Calculated properties

With r2SCAN's bands fitted to HSE06's (with spin-orbit coupling), we obtain for ZnInPS (#160) a band-gap energy of the bands employed, from HSE06 with spin-orbit coupling (SOC) of 1.72 eV.

With r2SCAN+rVV10, we obtain for Cu₂ZnSnTe₂Se₂(1 0 1̄) (#1) an E_surf of 0.55 J m⁻².

With DFT-r2SCAN, we obtain for Y₅Ti₃N₈ (#166) a volume per atom of 12.4 A^3/atom.

With r2SCAN+rVV10, we obtain for AgCuHgSiS₄ (#82) a density of 5.38 g cm⁻³, a signed distance to the hull of all other phases (positive above) of 7 meV atom⁻¹ and a cohesive energy of the solid of 3.58 eV atom⁻¹.

Calculations on In4Se3 (Pnnm) with DFT-HSE06 yield a minimum vertical separation between the two lowest conduction bands near the CBM (HSE06, up to 5 eV) of 0.16 eV.

With DFT-r2SCAN, we obtain for Hf₂HgN (#194) a volume per atom of 16.5 A^3/atom.

With DFT-PBEsol, we obtain for LaCu₆Ag₆ (#71) a magnetic moment per atom of 0.00 μ_B/atom.

Calculations on K3Cu8Te2S4 (C2/m) with r2SCAN+rVV10, from the optical spectrum yield a Drude plasma energy ħω_p of 1.87 eV.

With DFT-r2SCAN, we obtain for La2GdO3 (P-3m1) a largest atomic magnetic moment of 6.89 Bohr magnetons, a μ_0M_s of 0.00 T, a Fermi-level spin polarization magnitude of 0.00 % and an energy of the lowest non-ferromagnetic order relative to the ferromagnetic state of -12 meV per magnetic atom.

When NaAl5Ti2O12 (Pbam) is measured, the volume is 10.28 Å³/atom (diffraction). With DFT-r2SCAN, we obtain for NaAl5Ti2O12 (Pbam) a volume per atom of 10.2 A^3/atom.

Calculations on SrInAlTe₄ (#125) with DFT-r2SCAN yield a ΔHf of -0.97 eV atom⁻¹.

Calculations on Ho₂Ir₂Si (#15) with r2SCAN, from the Fermi surface yield a ⟨ωp⟩ of 2.88 eV.